Ga6MoO12 (space group C2/m) / a learned potential, on a structure that the potential relaxed and DFT didn't / MLIP-relaxed volume (no DFT relaxation): 10.83 Å3/atom / formation energy from a machine-learning potential on its own relaxed structure without DFT relaxation: -2.144 eV per atom / energy relative to competing phases from a machine-learning potential, on a geometry optimized with the potential but not with DFT: 64 meV atom⁻¹
RbBaTa₂Nb₃O₉ (space group P4mm, #99) / DFT-r2SCAN / ΔHf: -2.73 eV per atom
La₈Ti₇IrNb₇MoO₄₈ (space group P1, #1) / r²SCANh / magnetic moment: 0.00 μB/atom
BaTaO₂N (space group Cmc2₁, #36) / r²SCAN+rVV10 / ΔHf: -2.66 eV per atom
Rb₂GdScO₄ (space group P2/m, #10) / PBEsol ΔSCF, scaled to measurement / est. first 4f-to-5d transition energy of Ce(III) in absorption: 2.09 eV
CsGdZnSe₃(011) surface (space group Cmcm, #63) / r²SCAN+rVV10 / surface energy γ: 0.50 J/m^2
NaSiSe₂ (space group C2/m, #12) / DFT-r2SCAN / magnetic moment: 0.00 μB/atom
α-Bi₂Mo₃O₁₂ / DFT-r2SCAN / self-trapping energy EST for electrons: 0.57 eV / electron polaron level depth (E_CBM − ε_pol): 1.51 eV / electron self-trapping energy at a metal or metalloid site: 0.57 eV
InAl₃Sb₄ (space group Pmn2₁, #31), start: r²SCAN / GW (G0W0@r²SCAN) / theoretical band gap: 1.62 eV
AlGeTaO₆(021) surface (space group Pbcn, #60) / DFT-r2SCAN / surface energy γ: 1.26 J/m^2
Sr₃MgCdAs₂Se₂ (space group R3m, #160) / an optimally tuned hybrid (PBE-based, with a spin-orbit correction) / theoretical band gap indirectness (E_dir − Eg) from the optimally tuned hybrid: 0.00 eV
Th₃MnSi₅ (space group Imma, #74) / DFT-r2SCAN / bulk elastic modulus: 109 GPa
NbW₂Se₂S₃Cl (space group Pm, #6) / the study of doping limits (r²SCAN+rVV10, against HSE06's band edges) / lowest Fermi level attainable by p-type doping, referenced to the VBM: -0.70 eV / n-type doping limit (E_CBM − EF): 1.27 eV
Zr₅Si₄ (space group Pnma, #62) / DFT-r2SCAN / magnetic moment: 0.00 μB/atom
InAl₄(001) surface (space group R3̄m, #166) / the study of adsorption in HSE06+D4 (starting from r²SCAN's structures) / adsorption energy of oxygen from HSE06 with the D4 dispersion correction: 0.70 eV
CuTcO₄ (space group C2/m, #12) / DFT-r2SCAN / ΔHf: -1.26 eV per atom